Simulation summary

Be4CdTe5 (I-4m2) / mBJ / direction-averaged hole mass mh (harmonic mean) 0.427 m_0 / median photon energy of the optical transitions 5.544 eV
RbKLiP (rubidium potassium lithium phosphide) (P6_3mc) / GGA-PBEsol (remark: doubtful: the gap is so narrow that the bands may be inverted) / direction-averaged hole mass mh (harmonic mean) 1.002 m_0
NaCl-type NpSb / r²SCAN (remark: doubtful) / c11 156.2 GPa / c12 54.71 GPa / c44 -1.20 GPa
La2CoSiGe (Cm), uniaxially strained by -1.6% along [100] / N12 / density of electronic states g(E) within roughly 0.2 eV on either side of the Fermi level 0.839 states/eV per atom
HfZrTi2Pd2 intermetallic (I4/mmm), I4/mmm-type order, 100% pairs of dissimilar atoms / GGA-PBEsol / cell volume per atom 17 Å³ per atom
Zr4NO (I41md) / MACE-MPA-0 (machine-learned potential) / cell volume per atom 16 Å³ per atom
TiTa3C2 (titanium tantalum carbide) (C2/m) / GGA-PBEsol / ΔHf -0.7 eV/atom
CuAg5Sn2 intermetallic (Pm), uniaxial strain ∥ [001]: -1.5%, transverse dimensions constant / r²SCAN / mean nearest-neighbour distance 2.869 Å / min. Ag–1NN distance 2.831 Å / maximum distance from Ag to its first-shell neighbors 3.035 Å
ZnCd4S4Se (P1) / PET-OMat-S (machine-learned potential) / cell volume per atom 26 Å³ per atom
CuCr2S4 (copper chromium sulfide) (Fd-3m), initial structure: I41/amd / GGA-PBEsol / cell parameter a 9.684 Å / calculated density 4.327 g cm⁻³ / mean nearest-neighbour distance 2.259 Å / shortest distance between copper and a neighbouring atom 2.223 Å [experiment: a = 9.82 Å (diffraction)]
Sn5S4Se6 (P3m1) / r2SCAN+D3(BJ) / cell parameter a 3.759 Å / lattice parameter c 30.55 Å / calculated density 5.310 g cm⁻³ / mean nearest-neighbour distance 2.644 Å
Ni3GeS4 (Pc) / PET-OMat-S (machine-learned potential) / GH 20.78 GPa / Hill-averaged Young's modulus 56.34 GPa / Γ-point frequency of the computational cell's topmost phonon branch 363.6 cm⁻¹ / energy relative to the I-42m ordering 20.73 meV per atom / Hill-averaged Poisson ratio 0.356 / aggregate compressional wave velocity VP 4.480 km s⁻¹
LaPtGa3 intermetallic (I4mm) / r²SCAN / calculated Eg 0.0 eV
ZnY2SnN4 (zinc yttrium tin nitride) (I-42m) / GGA-PBEsol / c33 141.5 GPa / c44 36.37 GPa / Hill-averaged Poisson ratio 0.383 / aggregate compressional wave velocity VP 5.414 km s⁻¹ / polycrystalline transverse sound velocity 2.357 km s⁻¹ / Debye temperature ΘD from the average sound velocity 317.6 K
arsenopyrite-type IrN2, -1.5% biaxial strain parallel to (100) / HSE (remark: doubtful) / direction-averaged hole mass mh (harmonic mean) 0.400 m_0
HfZr3S6Se2 (R-3m) / r²SCAN / compression modulus 44 GPa
beta-SnS, +1% biaxial strain parallel to (010) / r²SCAN / electron effective mass m* 0.24 m_0 [experiment: unstrained SnS (orthorhombic, Pnma): electron mass 0.45 m_e (density-of-states)]
Mo2Co (I4/mcm), -2.25% uniaxial strain along [110] / r²SCAN / cell parameter a 5.869 Å / lattice parameter c 4.787 Å / calculated density 10.11 g cm⁻³ / mean nearest-neighbour distance 2.477 Å / min. Mo–1NN distance 2.495 Å / maximum distance from Mo to its first-shell neighbors 3.170 Å
BaPbTiNbO6 (I4/mmm), P = 4.5 GPa / r²SCAN / density of electronic states g(E) within roughly 0.4 eV on either side of the Fermi level 0.229 states/eV per atom
As2S3 (Pnma), same cell size and shape as As2Se3 / r2SCANh / calculated Eg 1.7 eV [experiment: unstrained As2S3 (monoclinic, P21/c): band gap 2.6 eV]
Ti7Ni6 (R-3m) / GGA-PBEsol / density of electronic states g(E) within roughly 0.4 eV on either side of the Fermi level 1.206 states/eV per atom
TiCoGe (titanium cobalt germanide) (P6_3/mmc) / GGA-PBEsol / compression modulus 183 GPa
K2Ba2SbBi (P4mm) / DFT-LDA (remark: doubtful) / direction-averaged hole mass mh (harmonic mean) 0.815 m_0
HfPtO4 (hafnium platinum oxide) (C2/m) / r2SCAN+D3(BJ) / cell volume per atom 12 Å³ per atom
MgSc3Rh3Zn2 (Amm2) / r²SCAN / cell volume per atom 17 Å³ per atom
CuGaO2 (C2), C2 order / GGA-PBEsol / energy relative to the I-42d ordering 51.65 meV per atom
Ti5In4Ga intermetallic (P4/mmm), uniaxially strained by -1.5% along [110] / r2SCAN-L / density of electronic states g(E) within roughly 0.2 eV on either side of the Fermi level 0.786 states/eV per atom
Cu2CdGeSe4 (P1) / BEEF-vdW (remark: doubtful: it includes the strain energy of another functional's geometry) / energy relative to the I-42m ordering 10.83 meV per atom
MnPt6Zn intermetallic (P4/mmm) / r²SCAN / density of electronic states g(E) within roughly 0.2 eV on either side of the Fermi level 0.712 states/eV per atom / spin polarisation in the vicinity of the Fermi level 7.52 % / largest local magnetic moment (spin contribution) 4.018 μB
Ba2Nb5O9 (barium niobium oxide) (P4/mmm), +3% biaxial strain parallel to (001) / PET-OMat-S (machine-learned potential) / strain energy 25.82 meV per atom / ⟨σ∥⟩ (tension positive) 9.278 GPa
KLi2InF6 (R-3) / GW (G0W0@r2SCAN) / calculated minimum direct band gap 9.989 eV
CsUO3Br (P2_1/m) / SOGGA / calculated Eg 1.8 eV